First-principles data

When unstrained VB (Cmcm) is measured, the volume is 9.16 Å³/atom (295 K, diffraction). PET-OMat-S (machine-learned potential) predicts that CrB-type VB (biaxially strained by +0.75% in the (001) plane) has a mean atomic volume of 9.2 Å³/atom. MACE-MPA-0 (machine-learned potential) gives Ni4PtFeMn2 (Pmm2, #25) a mean atomic volume of 12.3 Å³/atom. LDA predicts that NbSrO2Se (P4/mmm, #123) (under 10 GPa) has a mean atomic volume of 15.6 Å³/atom. PBEsol gives Mo4Ti8CN3 (P-3m1, #164) (under 4 GPa) a mean atomic volume of 12.6 Å³/atom. PBEsol predicts that Ru4GeSi3 (R3) has a mean atomic volume of 13.2 Å³/atom. As measured, Ir2CuS4 (Fd-3m) has a volume of 17.05 Å³/atom (295 K, diffraction). PET-OMAD-S (machine-learned potential) predicts that cubic Ir2CuS4 has a mean atomic volume of 16.7 Å³/atom. PBE gives Al6As5Sb (P3m1, #156) (biaxially strained by -0.5% in the (0001) plane) a mean atomic volume of 24.4 Å³/atom. RPBE gives IrAg (P-6m2) a mean atomic volume of 16.4 Å³/atom. PBE predicts that PbCdS2 (P3m1) (at 1.5 GPa) has a mean atomic volume of 29.6 Å³/atom. As measured, Mg3Sb2 (P-3m1) has a volume of 26.18 Å³/atom (diffraction). LDA predicts that Mg3Sb2 (Pn-3m) has a mean atomic volume of 28.7 Å³/atom. When NbLiO3 (R-3) is measured, the volume is 11.26 Å³/atom (diffraction). PBE predicts that ilmenite NbLiO3 has a mean atomic volume of 11.7 Å³/atom. LDA predicts that TiZrCaSrO6 (I-4, #82) (under uniaxial strain of -1% in the [100] direction) has a mean atomic volume of 11.9 Å³/atom.